Computed values

PBE gives orthorhombic Ge6Ta2W in C222, orthorhombic a volume of 16.1 Å³ per atom.

PET-MAD-S 1.6 (machine-learned potential) gives monoclinic Ge2Ni3PdSi2 in Pm, monoclinic (ε_biax = -1% in the (001) plane) a volume of 13.2 Å³ per atom.

PBE+D3 predicts that tetragonal Br2H2K2Sr in P4/mmm, tetragonal (under an applied pressure of 4 GPa) has a volume of 26.3 Å³ per atom.

PBEsol predicts that rhombohedral F2LuSe2Y in R-3m, rhombohedral (ε_biax = -1.6% in the (0001) plane) has a volume of 19.6 Å³ per atom.

PBEsol gives hexagonal Ge6Mn3Nb3Y in P6mm, hexagonal (ε_biax = +1.6% in the (0001) plane) a volume of 16.5 Å³ per atom.

PET-OMat-S (machine-learned potential) gives rhombohedral AlAsInP in R3m, rhombohedral a volume of 24.9 Å³ per atom.

MACE-MPA-0 (machine-learned potential) gives orthorhombic GeS8SiZr2 in Pmmm, orthorhombic a volume of 21.5 Å³ per atom.

GFN1-xTB (tight binding) predicts that cubic C7Ge in P-43m, cubic has a volume of 7.1 Å³ per atom.

rev-vdW-DF2 gives tetragonal MnO3Sb in I4mm, tetragonal a volume of 12.3 Å³ per atom.

PBE gives tetragonal O6ReW in P4/mmm, tetragonal (under an applied pressure of 3 GPa) a volume of 13.7 Å³ per atom.

PBE predicts that tetragonal Al4AsP3 in P-4m2, tetragonal (ε_biax = +1.5% in the (001) plane) has a volume of 21.8 Å³ per atom.

As measured, BiI3 (P-3) has a volume of 41.94 Å³/atom (diffraction). PBE+D3(BJ) gives trigonal bismuth triiodide in P-3, trigonal a volume of 45.1 Å³ per atom.

Measurements on CuAl2 (I4/mcm) find a volume of 14.96 Å³/atom (diffraction). EAM (force field) gives trigonal copper dialuminide in P-3m1, trigonal (remark: doubtful: it relaxed to a cell whose proportions differ from the given one's by over 8%) a volume of 15.2 Å³ per atom.

EAM (force field) gives monoclinic FeNiPt2 in P2/m, monoclinic a volume of 12.6 Å³ per atom.

PET-OMAD-S (machine-learned potential) predicts that trigonal MgO2Zn in P3m1, trigonal has a volume of 11.9 Å³ per atom.

Experimentally, VO2 (P21/c) has a volume of 9.79 Å³/atom (diffraction). r²SCAN predicts that cubic vanadium dioxide in Fm-3m, cubic has a volume of 8.7 Å³ per atom.